Simulation summary

formula, symmetry, case, experimental value, functional, remark, result
rhombohedral Ag₃Fe₃Al₂O₃F₁₂, R32, -, -, HSE06, -, theoretical smallest direct gap 2.88 eV
tetragonal NiMn₂O₄ (nickel manganese oxide), P4₁22, (001) surface plane, -, r2SCAN+U, -, surface energy 1.40 J/m^2
rhombohedral ScZrTa₄C₄ (scandium zirconium tantalum carbide), R-3m, -, -, r²SCAN, -, ΔEf -0.79 eV atom⁻¹
trigonal Ni₂Fe₁₀O₁₅(SeO₃)₂, P321, -, -, r2SCAN+U+rVV10, -, largest atom-resolved magnetic moment 3.88 μB; magnetisation μ0M 0.00 T; magnetic energy difference ΔE = E_other − EFM (lowest-energy other order) -221 meV per magnetic atom
V7Mn5C4, P4/mmm, -, -, r²SCAN, -, ΔEf -0.38 eV atom⁻¹
monoclinic Zn₄CoMnGe₃Te₉, Cm, -, -, HSE06, -, crystallographic density Dx 5.55 g/cc; formation energy ΔEcp relative to the most competing phases 38 meV/atom
hexagonal FeN (iron nitride), P6₃mc, (21-30) surface plane, -, r²SCAN, -, surface energy 1.69 J/m^2
tetragonal YAl₃S₆ (yttrium aluminum sulfide), I4₁/acd, -, -, r2SCAN+rVV10, -, crystallographic density Dx 3.01 g/cc; formation energy ΔEcp relative to the most competing phases 117 meV/atom; energy of cohesion 4.85 eV atom⁻¹
tetragonal intermetallic Fe₂IrPt₂, I4/mmm, -, -, r²SCAN, -, spin-spiral stabilization energy relative to the most stable collinear configuration 0.0 meV per magnetic atom; turn angle per unit length of the magnetic spiral 0 ° per nm; departure from collinearity between the closest mutually rotated neighbouring moments in the spiral 0.00 degrees; portion of the energy cost of twisting the magnetic order offset by frustrated couplings 15 %
Ti2NiGe2, Pm, -, -, r²SCAN, the magnetic order is undecided, largest atom-resolved magnetic moment 0.30 μB; magnetisation μ0M 0.01 T; magnitude of the spin polarization at the Fermi level 4 %; magnetic energy difference ΔE = E_other − EFM (lowest-energy other order) 0.0 meV per magnetic atom
orthorhombic V₂Fe₃RuBeSi, Pmm2, -, -, r²SCAN, -, theoretical electronic band gap 0.00 eV
hexagonal NbVSe₄ (niobium vanadium selenide), P6₃/mmc, -, -, r2SCAN+rVV10, -, volume 21.4 Å³ per atom
rhombohedral Zr₃N₄ (zirconium nitride), R-3m, -, -, r²SCAN, -, ΔEf -1.75 eV atom⁻¹
FeNb2O7, C2/c, -, -, r2SCAN+U+rVV10, -, volume 11.3 Å³ per atom
V4HO4(PO4), P4/n, -, -, r2SCAN+U, -, ΔEf -2.21 eV atom⁻¹
ScSbF6, P21, -, -, r2SCAN+rVV10, -, ΔEf -3.36 eV atom⁻¹
tetragonal intermetallic Fe₂Pd₃CuAl₆ (001) surface, P4/mmm, -, -, r²SCAN, -, surface energy 1.70 J/m^2
rhombohedral Sn₃SbAs, R-3m, -, -, r2SCAN+rVV10, -, ΔEf 0.01 eV atom⁻¹
Ba2Si, P21/c, -, "Ba2Si (Pnma): formation enthalpy -107 kJ/mol (powder, Knudsen effusion vapour pressures)", "the learned potential PET-MAD, at its own relaxed structure and not DFT's", -, "MLIP-relaxed volume 41.80 Å³ per atom; formation energy ΔEf with structures relaxed and evaluated by a machine-learned interatomic potential -0.398 eV atom⁻¹; formation energy with respect to competing phases, with relaxations and energies from the same ML interatomic potential 59 meV/atom"
paramelaconite (Cu₄O₃), -, -, "density 6.04 g/cm³ (paramelaconite, tetragonal)", r2SCAN+U+rVV10, -, crystallographic density Dx 6.10 g/cc; formation energy ΔEcp relative to the most competing phases 8 meV/atom
triclinic In₃AlO₆ (indium aluminum oxide), P-1, non-spin-polarized, -, r2SCAN+U, -, crystallographic density Dx 6.59 g/cc
monoclinic ScGeBO₅, P2₁/c, -, -, r²SCAN, -, net magnetic moment μ 0.00 μ_B/atom
fluorite-type BaF₂ (111) surface, -, -, -, r²SCAN, -, E_vac − E_VBM 7.63 eV
orthorhombic Ba₃Re₂O₇ (barium rhenium oxide), Cmcm, -, -, HSE06, -, ΔEf -2.21 eV atom⁻¹